With PET-OMAD-S (machine-learned potential), we obtain for Tl2SnCd2Te4 in C2/m a volume per atom of 32 A^3/atom.
With r2SCAN, we obtain for TiW3 in C2/m a volume per atom of 16 A^3/atom.
Calculations on CaLaNiCu in Amm2 (-4.5% uniaxial strain along [001]) with HSEsol yield a volume per atom of 22 A^3/atom.
With PBEsol, we obtain for SiP in I4mm a volume per atom of 16 A^3/atom. Measurements on SiP (Cmc21) find a volume of 20.64 Å³/atom (293 K, diffraction).
Calculations on ZrS2 in P6_3mc ([11-20] axis strained uniaxially by +3%) with HSE06+D3 yield a volume per atom of 24 A^3/atom.
Calculations on K2HfH6 in P-62m (biaxial ε∥ = +1%, (0001) plane) with r2SCAN yield a volume per atom of 13 A^3/atom.
With r2SCAN+rVV10, we obtain for ZrPd2Mg in P6_3/mmc a volume per atom of 18 A^3/atom.
Calculations on YAlO3 in R-3c (biaxial ε∥ = +2.4%, (0001) plane) with PET-MAD-S 1.6 (machine-learned potential) yield a volume per atom of 11 A^3/atom. Experiment gives unstrained YAlO3 (P63/mmc) a volume of 12.34 Å³/atom (diffraction).
Calculations on Ti2PdAl8 in P4/mmm with SevenNet-0 (machine-learned potential) yield a volume per atom of 16 A^3/atom.
Calculations on Ta3TiC4 in Pmmm with PBEsol yield a volume per atom of 11 A^3/atom.
Calculations on InGaS2 in P2_1/m with MACE-MPA-0 (machine-learned potential) yield a volume per atom of 31 A^3/atom.
Calculations on Rh2PdZn3 in P4/mmm (12 GPa) with r2SCAN+D3(BJ)-ATM yield a volume per atom of 13 A^3/atom.
With AM05, we obtain for ZrAuCu4 in F-43m a volume per atom of 14 A^3/atom.
Calculations on Hf3ZrCN3 in Pm-3m (biaxial ε∥ = +1.6%, (110) plane) with r2SCAN yield a volume per atom of 12 A^3/atom.
Calculations on AgNiP in P4/nmm with optB86b-vdW yield a volume per atom of 14 A^3/atom.
Calculations on ScMo5 in C2/m (6 GPa) with PBEsol yield a volume per atom of 15 A^3/atom.
With BEEF-vdW, we obtain for VSbO5 in P4/nmm a volume per atom of 15 A^3/atom.
Calculations on HfZrCuZn in P4mm with r2SCAN+SOC yield a volume per atom of 17 A^3/atom.
Calculations on GaBr in Cmcm with rVV10 yield a volume per atom of 30 A^3/atom.
With SOGGA, we obtain for WTiPd4 in P4/mmm a volume per atom of 15 A^3/atom.
With PET-OMAD-S (machine-learned potential), we obtain for Pb2Zn2Se3Te in Pm a volume per atom of 28 A^3/atom.
With HSE06, we obtain for AlNb4 in C2/m a volume per atom of 17 A^3/atom.
Calculations on ScY3Ag2 in P4/mmm with SG4 yield a volume per atom of 25 A^3/atom.
With PBEsol, we obtain for A15 Cr3Si (biaxial ε∥ = -1.2%, (001) plane) a volume per atom of 11 A^3/atom. Experiment gives unstrained Cr3Si (Pm-3n) a volume of 11.81 Å³/atom (diffraction).